Calculated properties

| formula | symmetry | theory | remark | E_f [eV per atom] | experimental value |
|---|---|---|---|---|---|
| LaNiInGa | Cmmm | revPBE | doubtful: it includes the strain energy of another functional's geometry | -0.47 | - |
| Ba3ZrTi2O9 | P-3m1 | MACE-MPA-0 (machine-learned potential) | - | -3.27 | - |
| CdZn₃S₄ | P3m1 | DFT-PBEsol | - | -0.76 | - |
| perovskite barium stannate | - | DFT (r2SCAN) | - | -2.50 | - |
| CuNi2AuSn2 | P-3m1 | PET-OMat-S (machine-learned potential) | - | -0.07 | - |
| MgZn2S3 | P3m1 | SevenNet-l3i5 (machine-learned potential) | - | -1.01 | - |
| Cu₂SiO₄ | I4₁/amd | DFT-PBE | doubtful: it includes the strain energy of another functional's geometry | -1.40 | - |
| In2AlN3 | P63mc | DFT-PBEsol | - | -0.56 | - |
| Sr₃In₃Si₂TaO₁₄ | P321 | DFT (LDA) | doubtful: it includes the strain energy of another functional's geometry | -2.86 | - |
| Au₂AsPO₈ | C2 | MACE-MPA-0 (machine-learned potential) | doubtful: it relaxed to a cell whose proportions differ from the given one's by over 8% | -1.18 | - |
| VWO₅ | I4mm | LAK | doubtful: it includes the strain energy of another functional's geometry | -2.30 | - |
| KNa2CuO2 | I4mm | MACE-MPA-0 (machine-learned potential) | - | -1.22 | - |
| pyrite-type palladium disulfide | Pa3̄ | DFT-PBE | doubtful: it includes the strain energy of another functional's geometry | -0.22 | PdS2 (Pbca): formation enthalpy = -78.21 kJ/mol (298 K, experimental value quoted from the compilation of Kubaschewski et al.) |
| LiCH3Se3 | Pna21 | r2SCAN+D3(BJ) | - | -0.07 | - |
| KLaZrBiO₆ | F4̄3m | DFT-PBEsol | - | -2.35 | - |
| Sn₂Ge₂SSe₃ | Pm | rev-vdW-DF2 | - | -0.38 | - |